{"formula": "CdHgSSe", "sg": "P3m1", "xc": "PBEsol+D3", "GH [GPa]": 13.93, "Hill-averaged Young's modulus [GPa]": 39.26, "elastic stiffness c11 [GPa]": 96.59, "elastic stiffness c12 [GPa]": 68.22, "elastic stiffness c13 [GPa]": 57.31}
{"formula": "ordered Ge0.5Si0.5O2", "sg": "Cmmm, no. 65", "xc": "PBEsol", "GH [GPa]": 166.6, "Hill-averaged Young's modulus [GPa]": 414.3, "Voigt-Reuss-Hill Poisson ratio ν_VRH": 0.244, "longitudinal wave speed cL in a polycrystal [km s⁻¹]": 9.687, "transverse wave speed cT in a polycrystalline solid [km s⁻¹]": 5.638, "θD from elastic constants [K]": 905.4}
{"formula": "ordered Ca0.5Sr0.5ZrO3", "sg": "Pmm2, no. 25", "xc": "PBE", "GH [GPa]": 47.07, "Hill-averaged Young's modulus [GPa]": 124.5, "Voigt-Reuss-Hill Poisson ratio ν_VRH": 0.322, "longitudinal wave speed cL in a polycrystal [km s⁻¹]": 6.233, "transverse wave speed cT in a polycrystalline solid [km s⁻¹]": 3.191}
{"formula": "Mg5O6Zn", "sg": "P4/mmm, no. 123", "xc": "MACE-MPA-0 (machine-learned potential)", "GH [GPa]": 102.7, "Hill-averaged Young's modulus [GPa]": 251.5, "elastic stiffness c11 [GPa]": 304.3, "elastic stiffness c12 [GPa]": 53.76, "elastic stiffness c13 [GPa]": 100.4, "elastic stiffness c33 [GPa]": 253.0}
{"formula": "spinel-type lithium molybdate", "xc": "PBEsol", "GH [GPa]": 38.44, "Hill-averaged Young's modulus [GPa]": 97.87, "elastic stiffness c11 [GPa]": 107.2, "elastic stiffness c12 [GPa]": 54.14, "elastic stiffness c44 [GPa]": 49.26}
{"formula": "ZrSn3S8", "sg": "R-3m", "xc": "PET-OMat-S (machine-learned potential)", "GH [GPa]": 22.95, "Hill-averaged Young's modulus [GPa]": 56.89, "elastic stiffness c11 [GPa]": 73.69, "elastic stiffness c12 [GPa]": 21.23, "elastic stiffness c13 [GPa]": 15.77, "elastic stiffness c33 [GPa]": 74.81}
{"formula": "zinc-blende indium phosphide", "sg": "F-43m, no. 216", "xc": "optB88-vdW", "GH [GPa]": 30.20, "Hill-averaged Young's modulus [GPa]": 77.55, "elastic stiffness c11 [GPa]": 85.98, "elastic stiffness c12 [GPa]": 46.84, "elastic stiffness c44 [GPa]": 40.39, "experiment": "shear modulus = 33 GPa, Young's modulus = 89 GPa, C11 = 102.2 GPa (single crystal, 298 K), C12 = 57.6 GPa (cubic ZnS structure), C44 = 45.6 GPa (298 K)"}
{"formula": "tiemannite (mercury selenide)", "xc": "PBE", "GH [GPa]": 13.59, "Hill-averaged Young's modulus [GPa]": 36.77, "elastic stiffness c11 [GPa]": 51.43, "elastic stiffness c12 [GPa]": 36.99, "elastic stiffness c44 [GPa]": 20.71, "Voigt-Reuss-Hill Poisson ratio ν_VRH": 0.353, "experiment": "shear modulus = 14.8 GPa (isotropic average of measured elastic constants), C11 = 59.5 GPa (single crystal, 298 K), C12 = 43.07 GPa (300 K, 10 MHz ultrasonic pulse-echo), C44 = 22.7 GPa (zinc blende, 292 K, ultrasound), Poisson's ratio = 0.361 (isotropic average of measured elastic constants)"}
{"formula": "1T-tin diselenide", "xc": "LDA", "GH [GPa]": 20.16, "Hill-averaged Young's modulus [GPa]": 52.48, "elastic stiffness c11 [GPa]": 110.1, "elastic stiffness c12 [GPa]": 33.89, "elastic stiffness c13 [GPa]": 30.06, "elastic stiffness c33 [GPa]": 40.55}
{"formula": "S2Se5Zn7", "sg": "R3m, no. 160", "xc": "Stillinger-Weber (force field)", "GH [GPa]": 29.85, "Hill-averaged Young's modulus [GPa]": 78.92, "elastic stiffness c11 [GPa]": 114.7, "elastic stiffness c12 [GPa]": 54.03, "elastic stiffness c13 [GPa]": 51.69, "elastic stiffness c33 [GPa]": 121.9}
{"formula": "CdCl6Mg2", "sg": "C2/m, no. 12", "xc": "PBE+D3(BJ)", "GH [GPa]": 11.65, "Hill-averaged Young's modulus [GPa]": 29.76, "Voigt-Reuss-Hill Poisson ratio ν_VRH": 0.277}
{"formula": "HfTi2N3", "sg": "P-3m1", "xc": "MACE-MPA-0 (machine-learned potential)", "GH [GPa]": 150.0, "Hill-averaged Young's modulus [GPa]": 376.1, "elastic stiffness c11 [GPa]": 454.3, "elastic stiffness c12 [GPa]": 150.0, "elastic stiffness c13 [GPa]": 165.8, "elastic stiffness c33 [GPa]": 422.1}